Calculated properties

* cubic Heusler Ni2MnGa: HSE06+D3 m_spin(Ni) 1.00 μ_B, m_spin(Mn) 4.00 μ_B; vs measured: ordered moment = 0.24 μB (L2_1, for Ni, extrapolated to 0 K by fit, polarised neutron scattering), ordered moment = 2.27 μB (for Mn, 230 K, Mn on Mn site)
* NaCl-type NaBr: r²SCAN+D3 rigidity modulus μ of the isotropic aggregate 14.7 GPa, isotropic Young's modulus 36.8 GPa, isotropic transverse contraction ratio 0.249, elastic tensor component C11 54.0 GPa, elastic tensor component C12 9.6 GPa, elastic tensor component C13 9.6 GPa; vs measured: shear modulus = 11.6 GPa, Young's modulus = 29 GPa, Poisson's ratio = 0.27 (single crystal, 300 K, isotropic average of handbook single-crystal elastic constants), C11 = 40.12 GPa (NaCl structure, single crystal, 298 K, adiabatic, ultrasonic), C12 = 9.7 GPa (rock-salt, single crystal, 293 K)
* tetragonal spinel Mn3O4: DFT-r2SCAN cell parameter a 5.748 Å, c-axis lattice parameter 9.431 Å; vs measured: a = 5.76, c = 9.44 Å (hausmannite)
* ilmenite NiTiO3 (R-3): revPBE+D3 (remark: D3 may have made this false) highest phonon frequency as q → 0 including the nonanalytic term 698 1/cm
* NdPO4 (P21/c): revPBE rigidity modulus μ of the isotropic aggregate 47.7 GPa, isotropic Young's modulus 123 GPa, isotropic transverse contraction ratio 0.292, elastic tensor component C11 218 GPa, elastic tensor component C12 68.1 GPa, elastic tensor component C13 74.3 GPa; vs measured: shear modulus = 61 GPa (monazite), Young's modulus = 157 GPa (monazite)
* ZrSe3 (No. 11): SCAN formation energy -1.21 eV/atom
* helvine (Be3Mn4Si3O12S): r²SCANh formation energy -2.68 eV/atom
* C14 ScFe2: r²SCAN+D3 cell parameter a 4.958 Å, c-axis lattice parameter 8.086 Å; vs measured: a = 4.974, c = 8.135 Å (300 K, powder XRD)
* NdB6 (No. 221): rVV10 formation energy -0.47 eV/atom; vs measured: formation enthalpy = -327 kJ/mol (at 298 K)
* YNiSi3 (No. 65): PBE0 TD 590 K; vs measured: Debye temperature = 466 K (orthorhombic Cmmm, single crystal, calorimetric, thermal relaxation calorimetry)
* TmPt2 (No. 227): DFT (LDA) mean atomic volume 17.4 Å^3/atom; vs measured: volume = 17.97 Å³/atom (diffraction)
* BaMnF4 (No. 36): LAK, Reuss's bound, as under hydrostatic pressure K0 57 GPa